crystal & space group & system & method & remark & net moment [μB/atom] & expt. \\
\hline
SnCrO$_{2}$ & #194 & moments alternating up-down-up-down & MS0 & - & 0.0 & - \\
NiAg$_{2}$GeSe$_{4}$ & #82 & ↑↓↑↓ spin stacking of (110) planes & DFT-LDA & doubtful & 0.0 & - \\
Fe$_{3}$Ta$_{2}$La & #123 & ↑↓↑↓ spin stacking of (100) planes & r2SCAN meta-GGA & - & 0.0 & - \\
Co2Ag2Cu3 & Cm & - & DFT-LDA & - & 0.4 & - \\
AuLiTi & #107 & same cell size and shape as TiPdAu & DFT-LDA & - & 0.0 & - \\
Co$_{5}$Ir & #189 & +1.2% [1$\bar{1}$00]/[0001] shear strain & DFT-LDA & - & 1.1 & - \\
Ag$_{2}$Au$_{6}$Mn & #12 & (100) biaxial strain, ε = -1.2% & DFT-LDA & - & 0.5 & - \\
NpAu2Ge2 & I4/mmm & - & GGA-PBEsol & not the ground state & 0.8 & - \\
RbNiF6 & R-3m & - & GGA-PBEsol & - & 0.1 & - \\
MoV$_{2}$S$_{2}$Se$_{4}$ & #156 & - & r2SCAN+rVV10 & - & 0.2 & - \\
AlFe$_{2}$B$_{2}$ MAB phase & - & 120-degree spiral spin configuration & GGA-PBEsol & - & 0.0 & AlFe2B2 (Cmmm): saturation moment per atom = 0.48 μB (2 K, saturation magnetisation) \\
orthorhombic AlO3Ti & No. 62 & +3% equibiaxial strain in (001) & GGA-PBEsol & - & 0.2 & - \\
ZnIrFeTi & #216 & tetrahedral spin order & r2SCAN meta-GGA & - & 0.0 & - \\
Fe$_{2}$Na$_{2}$OSe$_{2}$ & #139 & moments alternating up-down-up-down & BLYP & - & 0.0 & - \\
VAsSiO & #51 & - & DFT-LDA & - & 0.3 & - \\
CrScO$_{4}$ & #141 & ↑↓↑↓ spin stacking of (001) planes & DFT-LDA & - & 0.0 & - \\